First-principles data

| Formula | Space group | System | Functional | Remark | Result | expt. |
|---|---|---|---|---|---|---|
| BiZr2O2 | I4/mmm | - | r2SCAN+rVV10 | - | G 74 GPa; Young's modulus (Y) 191 GPa | - |
| LiZnBO₃ | Cc | - | r²SCAN | - | m*_DOS,e 0.54 m_0; hole density-of-states effective mass 6.75 m_0; smallest splitting between the lowest and next conduction bands near the conduction band minimum 2.91 eV; minimum directional electron effective mass 0.49 m_0; heaviest principal electron mass 0.59 m_0; energy separation between the CBM and the opposite-spin conduction band edge 0.00 eV | - |
| TbFeSi | P4/nmm | - | r²SCAN | 4f moments left out | largest atomic magnetic moment 2.37 μ_B; spontaneous magnetization 0.00 T; abs((N_↑ − N_↓)/(N_↑ + N_↓)) at EF 0.00 %; magnetic energy difference ΔE = E_other − EFM (lowest-energy other order) -31 meV per magnetic atom | saturation moment per atom = 1.37 μB (PbFCl type) |
| TaNbTe4 | P1 | - | r2SCAN+rVV10 | - | compression modulus 41 GPa | - |
| Zr3Si2 | P4/mbm | dilute Fe solute | GGA-PBEsol | - | Fe solution energy E_sol 0.76 eV; solution energy of Fe at the solubility limit 1.08 eV; ΔV per Fe atom -0.1 Å^3 | - |
| Ni₅Pt₄ | I4/mmm | - | r2SCAN+rVV10 | - | formation energy per atom -0.1 eV atom⁻¹ | - |
| NdNiGa₂ | Cmmm | - | BEEF-vdW | - | calculated density 7.28 g cm⁻³; decomposition energy ΔEd (compound minus competing phases) -20 meV/atom; DOS(EF) 0.63 per eV per atom | - |
| In₃AsP₂ | Cc | substitutional bismuth impurity at the indium site (Bi_In) | the study of a defect in DD-RSH-CAM (with r2SCAN+rVV10's lattice and size correction) | - | DD-RSH-CAM donor ionization energy 0.34 eV; distance of the deepest charge transition level from the closer band edge, calculated with DD-RSH-CAM 0.34 eV | - |
| ThHg2 | P63/mmc | - | r²SCAN | - | formation energy per atom -0.4 eV atom⁻¹ | - |
| Bi₄SnTe₇ | P-3m1 | - | r2SCAN+rVV10 | - | compression modulus 32 GPa | - |
| PbLa₅Te₄ | I4/m | - | r2SCAN+rVV10 | - | Wulff shape elongation 1; flatness of the equilibrium crystal shape 1.001; average surface energy of the equilibrium crystal shape 0.64 J/m2; ΔEf (5 nm particle) -1.480 eV atom⁻¹; sphericity of the equilibrium crystal shape 0.82 | - |
| La₃Pd₄P₄ | Immm | - | r²SCAN | - | G 58 GPa; Young's modulus (Y) 149 GPa | - |
| L10-ordered MnGa(101) | - | - | RPBE | - | Ead of H using RPBE -0.14 eV; RPBE adsorption energy of OH -0.11 eV; H adsorption energy minus OH adsorption energy (RPBE) -0.04 eV | - |
| A15 Mo₃Si(100) | - | - | GGA-PBEsol | - | surface formation energy 2.9 J/m2 | - |
| Ca₃Co₂O₇ | Cmc2₁ | - | r²SCAN | - | net spin moment 0.0 μ_B/atom | - |
| YMoO₃ | Pnma | - | r2SCAN+U | - | calculated minimum direct energy gap 3.16 eV; calculated band gap with SOC 3.16 eV | - |
| MnSb₂O₄ | P4₂/mbc | - | r²SCAN | - | calculated minimum direct energy gap 1.31 eV | band gap = 2.65 eV (optical band gap) |
| Zr₆CoSb₂(10-10) | P-62m | NM calculation | r²SCAN | - | WF 3.9 eV | - |
| Ag₂MgSnTe₄ | I-42m | - | derived from HSE06, and from the study of doping limits (r2SCAN, against HSE06's band edges) | - | energy span from the hole-doping limit to the electron-doping limit 0.44 eV | - |
| Mg₃₁Ru₃₂GeP₃₂ | Cm | - | GGA-PBEsol | - | cell volume per atom 14 Å3/atom | - |
| CuInTe2 | I-42d | (111) surface | r²SCAN | may be polar | surface formation energy 0.4 J/m2 | - |
| Mo₆Fe₇(01-12) | R-3m | - | r²SCAN | - | surface formation energy 2.7 J/m2 | - |
| ordered Hg₀.₂₅Zn₀.₇₅Te | P-43m | - | r2SCAN+rVV10 | - | calculated density 6.33 g cm⁻³; decomposition energy ΔEd (compound minus competing phases) 9 meV/atom; cohesive energy 2.39 eV atom⁻¹ | - |
| TaNb3C4 | Cmmm | - | r²SCAN | - | formation energy per atom -0.7 eV atom⁻¹ | - |